Relaxed structures from a DFT study of Mn on Nb's site in LiNbO3 (R3c)

They can include metastable forms and reference structures, such as a clean host or a free molecule. Learned potentials proposed many of the starting structures, and made any amorphous part.

A periodic cell (Li38MnNb37O114, charge -3, atomic moments summing to 4.8 μB), relaxed in r2SCAN:
190
Lattice="7.7065 10.3818 4.6279 12.8441 -1.4831 -4.6279 -5.1376 11.8649 -4.6279" pbc="T T T"
Li 7.705 10.384 -9.122
O 8.412 8.925 -7.698
O 6.088 10.504 -7.698
O 8.616 11.726 -7.698
Li 5.22 8.918 -6.915
Li 10.22 8.966 -6.913
Li 7.679 13.273 -6.914
Mn 7.706 10.387 -6.282
Nb 10.268 5.938 -6.244
Nb 2.574 10.389 -6.244
Nb 10.276 14.827 -6.244
O 12.162 3.016 -5.373
O 9.272 4.565 -5.373
O 11.945 5.748 -5.371
O 6.789 5.754 -5.378
O 1.571 9.034 -5.371
O -0.903 10.211 -5.374
O 1.883 11.94 -5.374
O 12.176 11.906 -5.377
O 4.155 13.496 -5.377
O 11.965 14.652 -5.374
O 9.605 16.375 -5.37
O 11.861 17.929 -5.372
O 4.397 7.443 -5.348
O 9.594 7.442 -5.333
O 6.619 8.943 -5.323
O 11.909 8.991 -5.348
O 4.214 10.224 -5.335
O 9.499 10.166 -5.322
O 6.999 12.05 -5.322
O 9.312 13.492 -5.333
O 6.813 14.723 -5.349
Li 7.692 7.43 -4.662
Li 5.153 11.875 -4.663
Li 10.273 11.851 -4.663
Li 10.283 2.972 -4.611
Li 12.81 7.409 -4.596
Li 2.577 7.454 -4.597
Li -0.003 11.86 -4.611
Li 7.732 16.294 -4.596
Li 12.838 16.324 -4.611
Nb 12.896 4.457 -3.955
Nb -0.023 8.854 -3.955
Nb 5.266 8.904 -3.991
Nb 10.208 9.013 -3.99
Nb 7.643 13.239 -3.99
Nb 10.244 17.844 -3.955
Nb 10.283 -0.013 -3.902
Nb 7.697 4.462 -3.939
Nb 12.839 13.339 -3.939
Nb -2.589 13.352 -3.903
Nb 2.58 13.354 -3.939
Nb 15.423 17.817 -3.903
O 8.579 -0.159 -3.053
O 3.566 3.076 -3.054
O 8.69 3.104 -3.062
O 13.851 3.077 -3.058
O 6.02 4.279 -3.06
O 11.188 4.277 -3.074
O 8.386 5.995 -3.054
O 13.553 5.987 -3.054
O 0.973 7.522 -3.054
O 11.325 7.55 -3.059
O -1.697 8.719 -3.059
O 3.44 8.67 -3.06
O 0.674 10.425 -3.075
O 16.108 10.455 -3.054
O 3.564 11.992 -3.054
O 13.838 11.979 -3.06
O 0.908 13.175 -3.062
O 11.168 13.171 -3.053
O -1.863 14.902 -3.053
O 3.259 14.899 -3.061
O 8.354 14.939 -3.06
O 13.52 14.877 -3.063
O 16.402 16.414 -3.053
O 11.256 16.455 -3.074
O 3.445 17.628 -3.054
O 8.592 17.649 -3.053
O 10.964 19.361 -3.059
O 5.838 1.548 -3.049
O 10.959 1.561 -3.047
O 3.257 5.949 -3.02
O 6.11 7.51 -2.991
O 8.584 8.721 -3.028
O 13.773 8.752 -3.018
O 10.995 10.441 -2.99
O 5.825 10.458 -3.029
O -1.564 11.98 -3.047
O 8.71 11.979 -3.028
O 6.014 13.207 -2.99
O 16.294 13.187 -3.048
O 0.987 16.423 -3.049
O 6.089 16.457 -3.019
O 13.722 17.615 -3.047
Li 10.288 5.965 -2.364
Li 2.588 10.359 -2.364
Li 10.243 14.832 -2.364
Li 7.722 1.5 -2.312
Li 0.023 5.931 -2.298
Li 5.138 5.926 -2.293
Li 15.405 5.959 -2.298
Li 7.706 10.385 -2.307
Li 12.852 10.391 -2.292
Li 0.003 14.814 -2.313
Li 5.128 14.84 -2.292
Li 15.393 14.842 -2.312
Li 7.69 19.266 -2.298
Nb 12.764 7.427 -1.655
Nb 2.616 7.484 -1.656
Nb 7.739 16.244 -1.656
Nb 0.007 2.962 -1.608
Nb 5.139 2.963 -1.611
Nb 10.308 2.994 -1.63
Nb 7.701 7.422 -1.614
Nb 17.984 7.429 -1.608
Nb 0.005 11.827 -1.63
Nb 5.143 11.87 -1.614
Nb 10.274 11.862 -1.613
Nb 15.417 11.872 -1.611
Nb 2.562 16.32 -1.611
Nb 12.806 16.333 -1.63
Nb 5.127 20.763 -1.609
O 1.694 2.797 -0.752
O 9.58 4.532 -0.752
O 1.566 6.075 -0.761
O 14.51 7.223 -0.761
O 17.286 8.973 -0.751
O 1.7 11.689 -0.753
O 11.839 14.936 -0.752
O 7.043 17.858 -0.76
O 4.139 19.386 -0.753
O 1.887 0.061 -0.732
O 4.161 1.602 -0.749
O 6.823 2.807 -0.743
O 4.459 4.514 -0.737
O 6.729 6.045 -0.718
O 11.853 6.045 -0.721
O 4.251 7.239 -0.717
O 9.383 7.256 -0.739
O 1.875 8.965 -0.721
O 7.019 8.96 -0.719
O 12.16 8.966 -0.716
O 4.158 10.498 -0.738
O 9.285 10.502 -0.719
O 14.415 10.509 -0.736
O 19.558 10.508 -0.731
O 6.816 11.694 -0.72
O 11.954 11.71 -0.717
O 17.086 11.707 -0.75
O 4.436 13.402 -0.717
O 9.578 13.403 -0.738
O 14.712 13.409 -0.742
O 1.586 14.94 -0.742
O 6.709 14.952 -0.716
O 4.245 16.134 -0.737
O 9.392 16.147 -0.722
O 1.871 17.848 -0.75
O 1.675 20.589 -0.732
Li 2.578 4.474 -0.019
Li 7.714 4.451 0.004
Li 5.136 8.903 0.009
Li 10.274 8.9 0.009
Li 15.39 8.899 -0.019
Li 2.563 13.346 0.004
Li 7.708 13.352 0.009
Li 12.841 13.359 0.004
Li 5.15 17.782 -0.019
Nb 5.143 5.937 0.708
Nb 10.265 5.934 0.696
Nb 2.571 10.394 0.696
Nb 7.705 10.385 0.706
Nb 12.84 10.39 0.709
Nb 5.134 14.829 0.709
Nb 10.281 14.827 0.696
O 3.468 5.776 1.579
O 5.835 7.48 1.58
O 10.946 7.49 1.566
O 3.578 9.028 1.568
O 8.688 9.018 1.584
O 13.818 9.019 1.578
O 6.031 10.219 1.585
O 11.158 10.219 1.581
O 8.399 11.92 1.584
O 6.125 13.459 1.581
O 8.594 14.64 1.567
O 5.833 16.361 1.578
Li 7.704 7.41 2.342
Li 5.13 11.875 2.342
Li 10.284 11.872 2.342

A periodic cell (Li38MnNb37O114, charge -1, atomic moments summing to 2.9 μB), relaxed in r2SCAN:
190
Lattice="7.7065 10.3818 4.6279 12.8441 -1.4831 -4.6279 -5.1376 11.8649 -4.6279" pbc="T T T"
Li 7.706 10.386 -9.136
O 8.319 8.971 -7.574
O 6.179 10.558 -7.577
O 8.622 11.618 -7.577
Li 5.211 8.932 -6.901
Li 10.214 8.943 -6.897
Li 7.703 13.27 -6.898
Mn 7.707 10.384 -6.289
Nb 10.279 5.93 -6.235
Nb 2.565 10.383 -6.234
Nb 10.278 14.837 -6.235
O 12.164 3.025 -5.364
O 9.285 4.561 -5.367
O 6.814 5.761 -5.367
O 11.959 5.754 -5.367
O 4.478 7.483 -5.371
O 1.571 9.015 -5.368
O 11.834 9.037 -5.371
O 6.725 9.123 -5.36
O -0.895 10.203 -5.362
O 9.288 10.165 -5.359
O 1.875 11.928 -5.367
O 7.106 11.863 -5.361
O 12.157 11.922 -5.369
O 4.149 13.468 -5.369
O 6.809 14.631 -5.369
O 11.96 14.663 -5.365
O 9.591 16.381 -5.368
O 11.851 17.922 -5.364
O 9.589 7.445 -5.344
O 4.22 10.226 -5.34
O 9.311 13.482 -5.344
Li 7.705 7.475 -4.668
Li 5.188 11.845 -4.67
Li 10.232 11.838 -4.666
Li 10.278 2.964 -4.617
Li 2.591 7.426 -4.621
Li 12.828 7.432 -4.621
Li -0.004 11.868 -4.617
Li 7.704 16.294 -4.621
Li 12.849 16.32 -4.617
Nb 5.22 8.926 -3.97
Nb 10.214 8.959 -3.97
Nb 7.688 13.266 -3.97
Nb 10.3 -0.02 -3.886
Nb 7.706 4.46 -3.925
Nb 12.86 4.45 -3.926
Nb -0.007 8.887 -3.926
Nb -2.6 13.338 -3.885
Nb 2.578 13.346 -3.925
Nb 12.837 13.344 -3.925
Nb 10.269 17.812 -3.926
Nb 15.421 17.831 -3.886
O 10.96 1.55 -3.055
O 8.697 3.09 -3.052
O 11.176 4.279 -3.052
O 13.527 5.997 -3.051
O 0.999 7.536 -3.051
O 6.15 7.533 -3.057
O 11.257 7.583 -3.06
O 3.506 8.708 -3.061
O 0.687 10.43 -3.051
O 10.954 10.46 -3.057
O -1.568 11.982 -3.055
O 0.895 13.171 -3.052
O 6.017 13.155 -3.058
O 8.358 14.857 -3.06
O 13.529 14.886 -3.051
O 11.258 16.439 -3.051
O 8.595 17.615 -3.052
O 13.729 17.614 -3.057
O 8.6 -0.181 -3.045
O 5.82 1.54 -3.043
O 3.561 3.086 -3.041
O 13.834 3.077 -3.043
O 6.032 4.271 -3.049
O 3.262 5.984 -3.048
O 8.395 5.988 -3.038
O -1.684 8.729 -3.044
O 8.59 8.721 -3.018
O 13.738 8.731 -3.049
O 5.828 10.447 -3.015
O 16.1 10.441 -3.041
O 3.557 11.986 -3.039
O 8.702 11.979 -3.017
O 13.837 11.988 -3.049
O 11.168 13.174 -3.04
O 16.308 13.169 -3.043
O -1.887 14.89 -3.045
O 3.252 14.889 -3.049
O 0.992 16.438 -3.043
O 6.121 16.432 -3.049
O 16.408 16.438 -3.045
O 3.46 17.621 -3.042
O 10.971 19.341 -3.043
Li 7.708 1.484 -2.308
Li 0.011 5.934 -2.304
Li 5.148 5.938 -2.309
Li 15.409 5.942 -2.304
Li 10.285 5.956 -2.322
Li 2.585 10.364 -2.322
Li 7.709 10.383 -2.31
Li 12.837 10.389 -2.309
Li 0.001 14.832 -2.308
Li 5.138 14.822 -2.31
Li 10.252 14.829 -2.322
Li 15.414 14.833 -2.308
Li 7.702 19.273 -2.304
Nb -0.005 2.96 -1.599
Nb 5.134 2.961 -1.599
Nb 10.276 2.974 -1.616
Nb 2.595 7.441 -1.63
Nb 7.704 7.416 -1.608
Nb 12.812 7.427 -1.63
Nb 17.992 7.416 -1.599
Nb 0.005 11.864 -1.616
Nb 5.139 11.87 -1.608
Nb 10.278 11.865 -1.608
Nb 15.421 11.866 -1.599
Nb 2.565 16.322 -1.599
Nb 7.714 16.282 -1.63
Nb 12.84 16.314 -1.615
Nb 5.134 20.774 -1.599
O 1.874 0.057 -0.709
O 4.14 1.608 -0.723
O 1.663 2.777 -0.703
O 6.816 2.792 -0.733
O 4.456 4.511 -0.73
O 9.591 4.512 -0.735
O 1.59 6.069 -0.739
O 6.713 6.05 -0.729
O 11.846 6.055 -0.735
O 4.258 7.244 -0.728
O 9.38 7.238 -0.726
O 14.501 7.244 -0.738
O 1.889 8.963 -0.735
O 7.023 8.955 -0.717
O 12.151 8.968 -0.73
O 17.316 8.953 -0.704
O 4.145 10.507 -0.727
O 9.286 10.505 -0.716
O 14.418 10.505 -0.73
O 19.565 10.495 -0.709
O 1.679 11.689 -0.733
O 6.811 11.692 -0.714
O 11.956 11.69 -0.727
O 17.089 11.683 -0.722
O 4.451 13.411 -0.729
O 9.595 13.406 -0.728
O 14.727 13.409 -0.734
O 6.711 14.939 -0.73
O 1.576 14.95 -0.734
O 11.85 14.951 -0.734
O 4.246 16.135 -0.729
O 9.385 16.133 -0.734
O 7.029 17.838 -0.739
O 1.891 17.859 -0.724
O 4.141 19.42 -0.703
O 1.68 20.599 -0.707
Li 7.707 4.45 0.012
Li 2.572 4.452 0.007
Li 5.139 8.906 0.016
Li 10.271 8.899 0.016
Li 15.412 8.903 0.007
Li 7.711 13.347 0.016
Li 2.568 13.351 0.012
Li 12.847 13.351 0.013
Li 5.138 17.797 0.007
Nb 5.141 5.938 0.706
Nb 10.274 5.933 0.705
Nb 2.57 10.385 0.705
Nb 7.707 10.383 0.711
Nb 12.84 10.383 0.706
Nb 5.141 14.828 0.706
Nb 10.277 14.831 0.705
O 3.461 5.763 1.575
O 5.829 7.477 1.594
O 10.951 7.475 1.591
O 3.567 9.028 1.591
O 8.696 9.019 1.594
O 13.83 9.016 1.576
O 6.031 10.208 1.593
O 11.162 10.209 1.593
O 8.395 11.921 1.594
O 6.129 13.462 1.594
O 8.603 14.645 1.59
O 5.83 16.369 1.576
Li 7.711 7.414 2.344
Li 5.135 11.865 2.344
Li 10.277 11.871 2.344

A periodic cell (Li38MnNb37O114, charge +1, atomic moments summing to 1 μB), relaxed in r2SCAN:
190
Lattice="7.7065 10.3818 4.6279 12.8441 -1.4831 -4.6279 -5.1376 11.8649 -4.6279" pbc="T T T"
Li 7.703 10.383 -9.15
O 8.33 9.002 -7.585
O 6.186 10.524 -7.581
O 8.585 11.601 -7.581
Li 5.148 8.937 -6.951
Li 10.25 8.885 -6.963
Li 7.727 13.317 -6.959
Nb 10.277 5.925 -6.238
Nb 2.558 10.387 -6.237
Mn 7.731 10.403 -6.208
Nb 10.28 14.837 -6.239
O 12.155 3.021 -5.353
O 9.289 4.576 -5.351
O 6.829 5.759 -5.352
O 4.506 7.507 -5.367
O 9.6 7.504 -5.379
O 1.575 9.016 -5.352
O 6.875 9.142 -5.42
O 11.795 9.053 -5.362
O -0.896 10.208 -5.352
O 4.256 10.194 -5.373
O 9.212 10.255 -5.411
O 7.078 11.739 -5.427
O 1.878 11.916 -5.352
O 12.15 11.937 -5.355
O 4.138 13.449 -5.354
O 9.257 13.457 -5.381
O 6.813 14.589 -5.363
O 11.943 14.657 -5.353
O 9.585 16.367 -5.35
O 11.852 17.915 -5.353
O 11.951 5.759 -5.35
Li 10.272 2.954 -4.611
Li 2.576 7.412 -4.625
Li 7.743 7.426 -4.631
Li 12.843 7.425 -4.623
Li 5.106 11.835 -4.604
Li -0.011 11.872 -4.611
Li 10.277 11.917 -4.608
Li 7.697 16.312 -4.623
Li 12.852 16.319 -4.612
Nb 10.311 -0.042 -3.879
Nb 7.699 4.443 -3.912
Nb 12.829 4.445 -3.908
Nb 10.288 8.847 -3.91
Nb 0.005 8.913 -3.909
Nb 5.085 8.907 -3.924
Nb -2.615 13.327 -3.886
Nb 12.855 13.349 -3.912
Nb 2.561 13.356 -3.912
Nb 7.737 13.398 -3.918
Nb 10.284 17.788 -3.907
Nb 15.422 17.849 -3.882
O 6.143 7.559 -3.093
O 8.58 8.721 -3.078
O 10.934 10.438 -3.091
O 5.837 10.45 -3.094
O 8.701 11.956 -3.113
O 6.043 13.147 -3.092
O 11.166 13.173 -3.051
O 8.607 -0.193 -3.035
O 5.808 1.537 -3.042
O 10.971 1.525 -3.028
O 3.556 3.088 -3.038
O 8.702 3.076 -3.036
O 13.825 3.083 -3.042
O 6.03 4.268 -3.039
O 11.16 4.261 -3.03
O 3.248 6.001 -3.048
O 8.394 5.985 -3.043
O 13.518 5.988 -3.032
O 0.997 7.543 -3.035
O 11.243 7.516 -3.022
O -1.673 8.727 -3.042
O 3.461 8.747 -3.026
O 13.725 8.709 -3.048
O 0.681 10.447 -3.029
O 16.094 10.435 -3.036
O -1.593 11.975 -3.034
O 3.557 11.984 -3.048
O 13.835 11.989 -3.04
O 0.878 13.17 -3.036
O 16.311 13.162 -3.042
O -1.908 14.875 -3.033
O 3.247 14.886 -3.039
O 8.42 14.875 -3.021
O 13.535 14.901 -3.036
O 0.992 16.443 -3.041
O 6.144 16.428 -3.047
O 11.277 16.433 -3.031
O 16.407 16.457 -3.032
O 3.462 17.618 -3.036
O 8.601 17.608 -3.034
O 13.739 17.642 -3.026
O 10.961 19.33 -3.038
Li 7.698 1.471 -2.307
Li -0.002 5.929 -2.299
Li 5.138 5.94 -2.316
Li 10.266 5.909 -2.279
Li 15.414 5.93 -2.298
Li 2.557 10.399 -2.282
Li 7.706 10.379 -2.345
Li 12.837 10.378 -2.315
Li -0.009 14.839 -2.305
Li 5.141 14.826 -2.314
Li 10.301 14.833 -2.28
Li 15.425 14.833 -2.305
Li 7.704 19.282 -2.299
Nb 10.255 2.946 -1.609
Nb -0.016 2.956 -1.599
Nb 5.121 2.954 -1.591
Nb 2.551 7.397 -1.587
Nb 7.7 7.418 -1.618
Nb 12.865 7.409 -1.586
Nb 17.991 7.408 -1.6
Nb -0.006 11.886 -1.604
Nb 5.144 11.864 -1.62
Nb 10.271 11.857 -1.623
Nb 15.429 11.858 -1.587
Nb 2.564 16.333 -1.589
Nb 7.697 16.339 -1.584
Nb 12.866 16.307 -1.606
Nb 5.136 20.776 -1.601
O 1.871 0.058 -0.712
O 4.128 1.606 -0.709
O 1.648 2.768 -0.695
O 6.808 2.781 -0.727
O 4.447 4.505 -0.724
O 9.602 4.49 -0.719
O 1.573 6.039 -0.719
O 6.701 6.061 -0.743
O 11.852 6.054 -0.721
O 4.241 7.242 -0.732
O 9.372 7.231 -0.732
O 14.53 7.242 -0.716
O 17.32 8.944 -0.699
O 1.885 8.953 -0.724
O 7.018 8.958 -0.741
O 12.153 8.95 -0.732
O 4.145 10.509 -0.737
O 9.276 10.499 -0.746
O 14.417 10.5 -0.725
O 19.557 10.491 -0.71
O 1.659 11.685 -0.719
O 6.818 11.686 -0.744
O 11.941 11.675 -0.745
O 17.088 11.675 -0.709
O 4.467 13.406 -0.744
O 9.594 13.4 -0.741
O 14.735 13.408 -0.727
O 1.57 14.957 -0.726
O 6.719 14.95 -0.731
O 11.857 14.967 -0.72
O 4.245 16.138 -0.723
O 9.378 16.138 -0.722
O 1.892 17.863 -0.709
O 7.009 17.863 -0.717
O 4.139 19.43 -0.698
O 1.68 20.593 -0.711
Li 2.562 4.43 0.02
Li 7.702 4.451 0.011
Li 5.136 8.903 0.012
Li 10.267 8.895 0.012
Li 15.426 8.905 0.021
Li 2.571 13.348 0.012
Li 7.71 13.344 0.013
Li 12.842 13.345 0.011
Li 5.122 17.81 0.023
Nb 5.136 5.932 0.705
Nb 10.276 5.931 0.715
Nb 2.567 10.378 0.715
Nb 7.703 10.38 0.704
Nb 12.84 10.379 0.705
Nb 5.137 14.829 0.706
Nb 10.27 14.831 0.713
O 3.456 5.747 1.587
O 5.821 7.471 1.589
O 10.952 7.468 1.597
O 3.559 9.022 1.595
O 8.699 9.022 1.583
O 13.835 9.018 1.587
O 6.029 10.198 1.584
O 11.163 10.204 1.586
O 8.383 11.921 1.585
O 6.126 13.465 1.588
O 8.601 14.647 1.595
O 5.818 16.374 1.591
Li 7.709 7.418 2.339
Li 5.136 11.858 2.341
Li 10.266 11.867 2.338

A periodic cell (Li16MnNb15O48, charge +2), relaxed in HSE06 with forces of up to 0.13 eV/Å left:
80
Lattice="-5.1376 -8.8986 0 -10.2753 0 0 -5.1376 -2.9662 -9.2559" pbc="T T T"
Li -12.831 -7.392 -9.248
Li -7.73 -7.415 -9.25
Li -15.409 -2.967 -9.248
Li -10.26 -2.985 -9.25
Nb -10.273 -5.929 -8.567
Nb -18.024 -10.401 -8.515
Nb -12.803 -10.409 -8.513
Nb -15.404 -5.886 -8.515
O -9.389 -10.654 -7.653
O -9.249 -7.214 -7.672
O -11.898 -6.188 -7.676
O -14.796 -4.353 -7.655
O -9.677 -4.403 -7.671
O -14.454 -10.631 -7.636
O -17.389 -8.871 -7.631
O -12.191 -8.889 -7.615
O -14.398 -7.209 -7.634
O -6.757 -6.123 -7.618
O -11.877 -2.795 -7.614
O -6.639 -2.804 -7.65
Li -15.41 -8.901 -6.957
Li -10.228 -8.852 -7.036
Li -12.823 -4.514 -7.034
Li -7.763 -4.434 -7.032
Nb -12.853 -7.429 -6.238
Nb -7.69 -7.41 -6.24
Nb -10.286 -2.952 -6.238
Mn -5.139 -2.957 -6.245
O -10.919 -10.574 -5.567
O -5.929 -4.163 -5.584
O -13.985 -3.047 -5.564
O -8.771 -8.701 -5.364
O -13.431 -5.853 -5.364
O -8.632 -3.239 -5.356
O -16.032 -10.343 -5.343
O -13.855 -8.714 -5.342
O -11.206 -7.682 -5.326
O -16.359 -7.64 -5.335
O -8.293 -5.852 -5.334
O -11.336 -4.256 -5.337
Li -10.278 -5.931 -4.731
Li -7.675 -10.259 -4.579
Li -15.323 -6.013 -4.579
Li -7.825 -1.515 -4.576
Nb -15.41 -8.896 -3.897
Nb -10.22 -8.767 -3.86
Nb -12.757 -4.557 -3.858
Nb -7.847 -4.469 -3.855
O -11.882 -9.138 -3.088
O -6.704 -5.727 -3.086
O -4.209 -4.663 -3.132
O -12.242 -2.94 -3.087
O -7.07 -2.929 -3.122
O -4.138 -1.313 -3.125
O -6.779 -9.117 -3.041
O -14.775 -7.371 -3.037
O -9.59 -7.334 -2.951
O -11.834 -5.826 -2.952
O -9.407 -4.638 -2.951
O -9.271 -1.315 -3.037
Li -5.136 -2.968 -2.4
Li -12.868 -7.474 -2.284
Li -7.645 -7.414 -2.285
Li -10.311 -2.916 -2.283
Nb -5.141 -5.921 -1.61
Nb -7.696 -1.485 -1.611
Nb -2.58 -1.487 -1.609
Nb -10.278 -5.935 -1.457
O -13.451 -8.856 -0.742
O -8.327 -8.869 -0.714
O -6.16 -7.22 -0.74
O -13.801 -6.153 -0.703
O -5.77 -4.401 -0.748
O -8.708 -2.773 -0.709
O -3.582 -2.798 -0.749
O -11.225 -1.724 -0.734
O -6.067 -1.701 -0.739
O -11.268 -7.265 -0.643
O -8.635 -6.12 -0.637
O -10.937 -4.416 -0.646

A periodic cell (Li16MnNb15O48, charge +1, net moment 1 μB), relaxed in HSE06 with forces of up to 0.16 eV/Å left:
80
Lattice="-5.1376 -8.8986 0 -10.2753 0 0 -5.1376 -2.9662 -9.2559" pbc="T T T"
Li -5.137 -2.971 -9.243
Nb -10.275 -5.953 -8.557
Nb -17.997 -10.382 -8.533
Nb -12.832 -10.384 -8.523
Nb -15.4 -5.872 -8.512
O -14.478 -10.632 -7.662
O -17.363 -8.858 -7.663
O -12.229 -8.867 -7.66
O -14.41 -7.211 -7.654
O -9.266 -7.226 -7.653
O -11.914 -6.179 -7.684
O -6.767 -6.111 -7.659
O -9.691 -4.41 -7.67
O -9.379 -10.609 -7.634
O -14.806 -4.352 -7.592
O -11.904 -2.795 -7.623
O -6.669 -2.783 -7.578
Li -15.401 -8.891 -6.963
Li -12.825 -4.539 -7.043
Li -7.805 -4.431 -7.049
Li -10.281 -8.916 -6.904
Mn -5.15 -2.836 -6.428
Nb -12.854 -7.412 -6.229
Nb -7.675 -7.408 -6.238
Nb -10.293 -2.955 -6.231
O -10.865 -10.361 -5.419
O -16.046 -10.335 -5.36
O -13.85 -8.722 -5.357
O -16.331 -7.622 -5.354
O -11.218 -7.641 -5.355
O -13.462 -5.855 -5.372
O -8.265 -5.83 -5.374
O -11.352 -4.255 -5.35
O -8.69 -8.669 -5.334
O -5.974 -4.143 -5.327
O -8.667 -3.218 -5.348
O -13.901 -2.992 -5.349
Li -10.267 -5.983 -4.693
Li -7.649 -1.533 -4.67
Li -7.678 -10.284 -4.587
Li -15.35 -5.942 -4.609
Nb -15.395 -8.907 -3.912
Nb -10.279 -8.944 -3.946
Nb -12.805 -4.515 -3.882
Nb -7.793 -4.469 -3.881
O -11.916 -9.157 -3.066
O -6.767 -9.139 -3.052
O -6.72 -5.755 -3.054
O -4.224 -4.66 -3.09
O -7.081 -2.951 -3.065
O -4.115 -1.335 -3.054
O -14.783 -7.375 -3.037
O -9.682 -7.413 -3.028
O -11.873 -5.801 -2.978
O -9.388 -4.68 -3.003
O -12.215 -2.96 -3.041
O -9.272 -1.321 -3.037
Li -5.144 -2.975 -2.357
Li -12.864 -7.473 -2.294
Li -7.714 -7.451 -2.325
Li -10.29 -2.953 -2.267
Nb -5.154 -5.942 -1.606
Nb -7.703 -1.48 -1.611
Nb -2.572 -1.501 -1.605
Nb -10.285 -5.97 -1.544
O -13.472 -8.86 -0.723
O -8.308 -8.888 -0.696
O -11.293 -7.279 -0.671
O -6.155 -7.247 -0.72
O -13.805 -6.161 -0.707
O -8.643 -6.18 -0.688
O -10.899 -4.451 -0.684
O -5.777 -4.418 -0.736
O -8.721 -2.775 -0.708
O -3.573 -2.807 -0.726
O -11.203 -1.719 -0.721
O -6.076 -1.709 -0.736
Li -12.838 -4.451 -0.006
Li -7.722 -4.444 -0.002
Li -5.124 -0.029 -0.008

A periodic cell (Li16MnNb15O48, net moment 2 μB), relaxed in HSE06 with forces of up to 0.14 eV/Å left:
80
Lattice="-5.1376 -8.8986 0 -10.2753 0 0 -5.1376 -2.9662 -9.2559" pbc="T T T"
Li -5.132 -2.958 -9.187
Nb -18.027 -10.386 -8.524
Nb -12.838 -10.379 -8.538
Nb -15.4 -5.882 -8.517
Nb -10.249 -5.937 -8.545
O -14.488 -10.613 -7.677
O -17.358 -8.866 -7.666
O -12.226 -8.866 -7.66
O -9.275 -7.251 -7.665
O -14.404 -7.224 -7.662
O -11.906 -6.173 -7.687
O -6.77 -6.16 -7.685
O -9.659 -4.417 -7.651
O -11.88 -2.804 -7.665
O -9.36 -10.648 -7.608
O -14.822 -4.385 -7.58
O -6.68 -2.763 -7.601
Li -12.827 -4.527 -7.057
Li -15.418 -8.881 -6.966
Li -10.282 -8.974 -6.894
Li -7.639 -4.437 -6.894
Mn -5.251 -2.908 -6.342
Nb -12.844 -7.404 -6.232
Nb -7.697 -7.415 -6.236
Nb -10.299 -2.94 -6.24
O -10.919 -10.359 -5.403
O -16.062 -10.318 -5.371
O -13.852 -8.714 -5.361
O -8.703 -8.715 -5.351
O -11.219 -7.633 -5.351
O -13.472 -5.853 -5.378
O -8.316 -5.879 -5.381
O -11.384 -4.232 -5.376
O -6.178 -4.158 -5.384
O -16.343 -7.615 -5.35
O -8.712 -3.172 -5.321
O -13.984 -3.035 -5.294
Li -5.14 -5.816 -4.711
Li -7.662 -1.505 -4.677
Li -7.686 -10.294 -4.599
Li -10.201 -5.943 -4.625
Nb -10.282 -8.957 -3.952
Nb -7.651 -4.43 -3.956
Nb -15.39 -8.888 -3.914
Nb -12.802 -4.508 -3.891
O -11.916 -9.14 -3.05
O -6.77 -9.13 -3.051
O -6.673 -5.76 -3.064
O -9.317 -4.718 -3.07
O -4.198 -4.665 -3.066
O -4.121 -1.347 -3.056
O -14.76 -7.388 -3.021
O -9.659 -7.435 -3.041
O -11.848 -5.798 -3.015
O -12.207 -2.955 -3.047
O -7.085 -2.929 -3.011
O -9.276 -1.31 -3.038
Li -12.827 -7.454 -2.267
Li -7.704 -7.43 -2.349
Li -10.237 -3.002 -2.321
Li -5.131 -2.98 -2.343
Nb -10.246 -5.948 -1.59
Nb -5.142 -5.938 -1.613
Nb -7.699 -1.471 -1.605
Nb -2.557 -1.494 -1.609
O -8.315 -8.881 -0.712
O -13.478 -8.848 -0.722
O -11.27 -7.239 -0.71
O -6.139 -7.243 -0.716
O -13.791 -6.157 -0.706
O -8.612 -6.165 -0.711
O -10.874 -4.43 -0.731
O -5.764 -4.413 -0.743
O -8.714 -2.768 -0.704
O -3.568 -2.8 -0.727
O -11.206 -1.705 -0.713
O -6.076 -1.693 -0.716
Li -10.285 -8.888 -0.018
Li -12.806 -4.461 -0.001
Li -7.704 -4.437 -0.009
